Computed values

When C₁₇H₁₅NO₄ [P1] ((001)-plane biaxial strain: -2%) is calculated with rVV10, the lattice constant a is 6.004 Å, the lattice constant b is 7.423 Å, the lattice constant c is 8.074 Å, the density is 1.456 g/cm³, the mean distance to the nearest neighbour is 1.131 Å and the shortest distance from C to its first shell of neighbours is 1.087 Å. Measurements on C17H15NO4 (P1) find a = 6.472, b = 7.728, c = 7.996 Å (single crystal, 293.15 K, single-crystal X-ray diffraction, on the paper's own axes).
When Ag2InSeS2 [Cc] (+2% biaxial strain in the (001) plane) is calculated with DFT (r2SCAN), the lattice constant a is 7.334 Å, the lattice constant b is 12.78 Å, the lattice constant c is 6.992 Å, the density is 5.164 g/cm³, the mean distance to the nearest neighbour is 2.505 Å and the shortest distance from Ag to its first shell of neighbours is 2.479 Å.
When FeAg₃F₇ [Cmmm] is calculated with DFT (r2SCAN), the lattice constant a is 7.425 Å, the lattice constant b is 10.64 Å, the lattice constant c is 3.902 Å, the density is 5.520 g/cm³ and the mean distance to the nearest neighbour is 2.068 Å.
We ran DFT (r2SCAN) on In6PAs5 [C222] (+2% biaxial strain in the (100) plane) and found that its lattice constant a is 5.941 Å, its lattice constant b is 18.58 Å, its lattice constant c is 6.197 Å, its density is 5.312 g/cm³, its mean distance to the nearest neighbour is 2.629 Å and its shortest distance from In to its first shell of neighbours is 2.593 Å.
When AsP₃ [R3m] ((0001)-plane biaxial strain: -1.5%) is calculated with r2SCAN+D3(BJ), the lattice constant a is 3.381 Å, the lattice constant c is 26.43 Å, the density is 3.196 g/cm³, the mean distance to the nearest neighbour is 2.314 Å, the shortest distance from P to its first shell of neighbours is 2.281 Å and the longest distance from P to its first shell of neighbours is 2.348 Å.
We ran DFT (r2SCAN) on SrAgSn [P-6m2] and found that its lattice constant a is 4.907 Å, its lattice constant c is 4.000 Å, its density is 6.256 g/cm³ and its mean distance to the nearest neighbour is 3.044 Å.
We ran DFT (r2SCAN) on Sr₄Hf₃O₁₀ [I4/mmm] ((110)-plane biaxial strain: +0.5%) and found that its lattice constant a is 4.102 Å, its lattice constant c is 29.24 Å, its density is 7.059 g/cm³, its mean distance to the nearest neighbour is 2.198 Å, its shortest distance from Hf to its first shell of neighbours is 2.051 Å and its longest distance from Hf to its first shell of neighbours is 2.086 Å.
When H-phase Ti₂AlN ([0001] axis strained uniaxially by -1.6%) is calculated with DFT (r2SCAN), the lattice constant a is 2.992 Å, the lattice constant c is 13.39 Å, the density is 4.372 g/cm³, the mean distance to the nearest neighbour is 2.257 Å, the shortest distance from Ti to its first shell of neighbours is 2.079 Å and the longest distance from Ti to its first shell of neighbours is 2.079 Å. In experiments on unstrained Ti2AlN (H phase, P63/mmc), a = 2.989, c = 13.614 Å (298 K). In experiments on unstrained Ti2AlN (hexagonal H phase, P63/mmc), the density is 4.3 g/cm³ (calculated from lattice parameters).
When Zn₂Sn₂BiAsSb₂ [P1] is calculated with DFT (PBEsol), the lattice constant a is 6.183 Å, the lattice constant b is 6.233 Å, the lattice constant c is 7.633 Å, the density is 6.168 g/cm³, the mean distance to the nearest neighbour is 2.578 Å and the shortest distance from Sn to its first shell of neighbours is 2.663 Å.
When Ga₂In₂B₂AsSb₅ [Pmm2] is calculated with DFT (r2SCAN), the lattice constant a is 4.133 Å, the lattice constant b is 12.43 Å, the lattice constant c is 6.020 Å, the density is 5.769 g/cm³, the mean distance to the nearest neighbour is 2.425 Å and the shortest distance from Ga to its first shell of neighbours is 2.437 Å.
We ran DFT (PBEsol) on CdSn₄Se₅ [I4/m] ((001)-plane biaxial strain: -1.5%) and found that its lattice constant a is 9.155 Å, its lattice constant c is 5.936 Å, its density is 6.555 g/cm³, its mean distance to the nearest neighbour is 2.834 Å, its shortest distance from Sn to its first shell of neighbours is 2.879 Å and its longest distance from Sn to its first shell of neighbours is 3.016 Å.
We ran r2SCAN+rVV10 on InSbS2 [R3m] (+0.75% biaxial strain in the (0001) plane) and found that its lattice constant a is 3.930 Å, its lattice constant c is 23.13 Å, its density is 4.842 g/cm³, its mean distance to the nearest neighbour is 2.779 Å, its shortest distance from Sb to its first shell of neighbours is 2.684 Å and its longest distance from Sb to its first shell of neighbours is 2.867 Å.
We ran DFT (r2SCAN) on Ca2ZrSnPN3 [Pm] and found that its lattice constant a is 6.343 Å, its lattice constant b is 3.378 Å, its lattice constant c is 6.372 Å, its density is 4.720 g/cm³, its mean distance to the nearest neighbour is 2.283 Å and its β of the conventional cell is 110.7 °.
We ran DFT (PBEsol) on FePdS2 [P-6m2] (-2% uniaxial strain along [0001]) and found that its lattice constant a is 3.075 Å, its density is 6.443 g/cm³, its mean distance to the nearest neighbour is 2.222 Å and its mean transverse strain is 0.658 %.
When C₁₅H₁₀O₂ [P-1] (at a pressure of 1.5 GPa) is calculated with HSE06+D3, the lattice constant a is 3.657 Å, the lattice constant b is 9.133 Å, the lattice constant c is 14.46 Å, the density is 1.576 g/cm³, the mean distance to the nearest neighbour is 1.146 Å and the shortest distance from C to its first shell of neighbours is 1.077 Å. When C15H10O2 (P-1) is measured, a = 3.89, b = 9.384, c = 14.852 Å (single crystal, 296 K, single-crystal X-ray diffraction, on the paper's own axes).
We ran DFT (r2SCAN) on Ta₂MoWSi₂C₆ [Cm] ((001)-plane biaxial strain: +2.4%) and found that its lattice constant a is 18.20 Å, its lattice constant b is 3.262 Å, its lattice constant c is 5.455 Å, its density is 8.391 g/cm³, its mean distance to the nearest neighbour is 1.994 Å and its shortest distance from Mo to its first shell of neighbours is 2.054 Å.
When HfTi₃Si₂C₆ [P3m1] ([11-20] axis strained uniaxially by +1.6%) is calculated with DFT (PBEsol), the lattice constant a is 3.276 Å, the lattice constant c is 16.05 Å, the density is 4.960 g/cm³, the mean distance to the nearest neighbour is 1.968 Å, the shortest distance from Si to its first shell of neighbours is 1.858 Å and the longest distance from Si to its first shell of neighbours is 1.983 Å.
We ran HSE06+D3 on PNO2F6 [C2/m] (at 2 GPa) and found that its lattice constant a is 8.462 Å, its lattice constant b is 5.544 Å, its lattice constant c is 4.787 Å, its density is 2.825 g/cm³, its mean distance to the nearest neighbour is 1.463 Å and its shortest distance from O to its first shell of neighbours is 1.122 Å.
We ran DFT (r2SCAN) on Cs2O8IBr [I-4m2] and found that its lattice constant a is 5.867 Å and its density is 3.932 g/cm³.
When C₁₄H₁₂N₂Se₄ [P-1] (at a pressure of 2 GPa) is calculated with r2SCAN+D3(BJ), the lattice constant a is 4.249 Å, the lattice constant b is 8.842 Å, the lattice constant c is 9.257 Å, the density is 2.572 g/cm³ and the mean distance to the nearest neighbour is 1.213 Å.
We ran DFT (r2SCAN) on LaPd₄Al₃ [C2/m] ((0001)-plane biaxial strain: -2%) and found that its lattice constant a is 7.278 Å, its lattice constant b is 4.202 Å, its lattice constant c is 9.397 Å, its density is 7.719 g/cm³, its mean distance to the nearest neighbour is 2.608 Å and its shortest distance from La to its first shell of neighbours is 3.142 Å.
When Ba₃Sc₂HfO₉ [P-3m1] is calculated with DFT (r2SCAN), the lattice constant a is 5.909 Å, the lattice constant c is 7.252 Å, the density is 6.242 g/cm³, the mean distance to the nearest neighbour is 2.250 Å, the shortest distance from Sc to its first shell of neighbours is 2.096 Å and the longest distance from Sc to its first shell of neighbours is 2.110 Å.
We ran DFT (r2SCAN) on Au₄In₃Sn₃Sb₂ [R3m] ((0001)-plane biaxial strain: +0.5%) and found that its lattice constant a is 4.676 Å, its lattice constant c is 47.77 Å, its density is 9.539 g/cm³, its mean distance to the nearest neighbour is 2.868 Å, its shortest distance from In to its first shell of neighbours is 2.816 Å and its longest distance from In to its first shell of neighbours is 3.423 Å.
When Co₂Pd₆Ni [Fmmm] ((001)-plane biaxial strain: -1.5%) is calculated with DFT (r2SCAN), the lattice constant a is 3.779 Å, the lattice constant b is 11.07 Å, the lattice constant c is 11.75 Å, the density is 11.02 g/cm³, the mean distance to the nearest neighbour is 2.571 Å and the shortest distance from Pd to its first shell of neighbours is 2.570 Å.